[PET-OMat-S (machine-learned potential)] Sc2Al2Sn in P4/mbm (remark: without LO-TO splitting): highest zone-center phonon = 373 cm-1
[PBE] ordered Cd0.5Zn0.5O in P3m1, +2% biaxial strain in the (0001) plane, other dimensions held (remark: without LO-TO splitting): highest zone-center phonon = 481 cm-1
[PBEsol] Ca3Ag3P2Bi in P-6 (remark: without LO-TO splitting): highest zone-center phonon = 246 cm-1
[SevenNet-l3i5 (machine-learned potential)] HfSnO4 in P-4m2 (remark: without LO-TO splitting): highest zone-center phonon = 661 cm-1
[PBE] fluorite-type SnO2 in Fm-3m (remark: without LO-TO splitting): highest zone-center phonon = 508 cm-1 [experiment: SnO2 (rutile, P42/mnm): highest zone-centre phonon = 779.5 cm⁻¹ (powder, 80 K, Raman spectroscopy)]
[MACE-MPA-0 (machine-learned potential)] PdCo3 in Pm-3m (remark: without LO-TO splitting): highest zone-center phonon = 211 cm-1
[PET-MAD-S 1.6 (machine-learned potential)] tantalum(V) oxide (Ta2O5) in Cmmm, +0.75% biaxial strain in the (001) plane (remark: without LO-TO splitting): highest zone-center phonon = 789 cm-1
[PET-OMAD-S (machine-learned potential)] ZrTa3Nb4N8 in P3m1 (remark: without LO-TO splitting): highest zone-center phonon = 659 cm-1
[GFN1-xTB (tight binding)] AlB5N4P2 in Amm2 (remark: without LO-TO splitting): highest zone-center phonon = 1341 cm-1
[PET-OMat-S (machine-learned potential)] TiTaNiAl9 in Fmm2 (remark: without LO-TO splitting): highest zone-center phonon = 376 cm-1
[r2SCAN] scandium(III) oxide (Sc2O3) in R-3c (remark: without LO-TO splitting): highest zone-center phonon = 649 cm-1 [experiment: Sc2O3 (Ia-3): highest zone-centre phonon = 669 cm⁻¹ (powder, Raman)]
[PET-OMAD-S (machine-learned potential)] aluminum nitride (AlN) in P6_3mc, on the lattice of NbN (remark: without LO-TO splitting): highest zone-center phonon = 672 cm-1 [experiment: AlN (F-43m): highest zone-centre phonon = 646 cm⁻¹ (film, infrared spectroscopic ellipsometry)]